Simulation summary

Q: What does HSE give for AlAgMg$_{2}$Te$_{4}$ [#121] (ε$_{biax}$ = -1.5% in the (100) plane)?
A: The computed energy band gap is 2.65 eV.

Task: estimate the HSE result for KDyO2 [R-3m, No. 166].
Answer: computed energy band gap 0.00 eV

Q: What does GGA-PBEsol give for PtNi5Al6 [Cmmm]?
A: The computed energy band gap is 0.00 eV.

Q: What does r2SCAN+D3(BJ) give for Ga7AlTe3Se5 [P3m1] (at 2 GPa)?
A: The computed energy band gap is 0.74 eV.

Q: What does r²SCAN give for Pb$_{2}$SrBaS$_{4}$ [#10]?
A: The computed energy band gap is 2.09 eV.

Task: estimate the HSE result for Zn$_{4}$SnSe$_{5}$ [#139].
Answer: computed energy band gap 0.00 eV

Q: What does HSE give for Gd2S3-type Y$_{2}$O$_{3}$ ((001) in-plane biaxial strain of +1.6%, no out-of-plane cell relaxation)?
A: The computed energy band gap is 4.34 eV.
Experiment gives unstrained Y2O3 (Ia-3) a band gap of 5.6 eV (approximate).

Q: What does HLE17 give for AuCuRb$_{2}$Cl$_{2}$Br$_{4}$ [#139] (at 0.5 gigapascals)?
A: The computed energy band gap is 0.59 eV.

Task: estimate the GGA-PBEsol result for ZnPbS$_{2}$ [#122].
Answer: computed energy band gap 1.13 eV

Q: What does HSEsol give for MgAl2O4 [R3m] (-2.4% uniaxial strain along [11-20])?
A: The computed energy band gap is 6.71 eV.

Q: What does QSGW give for B4P3As [I-42m]?
A: The computed energy band gap is 2.10 eV.

Q: What does HSE give for Ca$_{3}$BaLiB$_{3}$N$_{6}$ [#166] (in the LiBaSr$_{3}$B$_{3}$N$_{6}$ lattice)?
A: The computed energy band gap is 3.28 eV.

Task: estimate the HSE result for purple plague (Al$_{2}$Au).
Answer: computed energy band gap 0.00 eV
Experiment gives it a band gap of 0 eV (a metal, no gap).

Q: What does LDA give for Zn$_{8}$SeTe$_{7}$ [#25] (sheared by +3.6% between the [100] and [001] axes)?
A: The computed energy band gap is 0.70 eV.

Task: estimate the rev-vdW-DF2 result for Sr$_{4}$Se$_{3}$ [#166] (in the Ca$_{4}$Se$_{3}$ lattice).
Answer: computed energy band gap 0.00 eV

Q: What does HSE12 give for CuNi$_{2}$Se$_{6}$ [#12] ([010] axis strained by +2%, remaining dimensions unchanged)?
A: The computed energy band gap is 0.00 eV.

Q: What does r²SCAN give for Zn$_{3}$Mg$_{4}$O$_{7}$ [#166] (at 2 gigapascals)?
A: The computed energy band gap is 3.17 eV.

Task: estimate the HSE12s result for Ga$_{2}$AgBa [#63].
Answer: computed energy band gap 0.00 eV

Q: What does PBEsol+DMFT give for Sc4CoCu3 [P4/mmm]?
A: The computed energy band gap is 0.00 eV.

Task: estimate the HSE06+D3 result for Al$_{2}$Cd$_{2}$Se$_{3}$Te$_{2}$ [#164] (in the Mg$_{2}$Al$_{2}$Se$_{3}$Te$_{2}$ lattice).
Answer: computed energy band gap 1.70 eV

Task: estimate the r²SCAN result for AlGa$_{5}$N$_{4}$P$_{2}$ [#146].
Answer: computed energy band gap 0.81 eV

Q: What does HSE give for SnFeCu$_{2}$S$_{4}$ [#42]?
A: The computed energy band gap is 1.22 eV.
In the lab, SnFeCu2S4 (I-42m) shows a band gap of 1.5 eV.

Q: What does LDA give for TiMo3W2PtAl [Pm]?
A: The computed energy band gap is 0.00 eV.

Q: What does GGA-PBEsol give for GaMnGe [#129] ((001) in-plane biaxial strain of +3.6%, no out-of-plane cell relaxation)?
A: The computed energy band gap is 0.00 eV.

Q: What does LDA give for CaCu5-type Co$_{5}$Y?
A: The computed energy band gap is 0.00 eV.

Task: estimate the LDA (VWN) result for Ru$_{2}$CaSrO$_{6}$ [#123].
Answer: computed energy band gap 0.00 eV

Q: What does PBE0-1/3 give for SnMg$_{2}$Cs$_{4}$Si [#38]?
A: The computed energy band gap is 1.61 eV.

Q: What does r²SCAN give for HoAs2O4Cl [P4/mmm]?
A: The computed energy band gap is 0.74 eV.

Task: estimate the vdW-DF-cx result for Lu2Si2O7 [C2/m] (at 3 GPa).
Answer: computed energy band gap 4.72 eV
In experiments on Lu2Si2O7 (C2/m) at ambient pressure, the optical gap is 7.15 eV (10 K, exciton peak in synchrotron VUV luminescence excitation).

Q: What does SOGGA give for TaW$_{2}$TiC$_{4}$ [#12]?
A: The computed energy band gap is 0.00 eV.

Task: estimate the HSE result for MnRuSr$_{2}$O$_{6}$ [#127].
Answer: computed energy band gap 0.00 eV

Q: What does GW (G0W0@HSE06) give for Ti2SnPtS8 [P3m1] (-2.4% biaxial strain in the (0001) plane, other dimensions held)?
A: The computed energy band gap is 0.99 eV.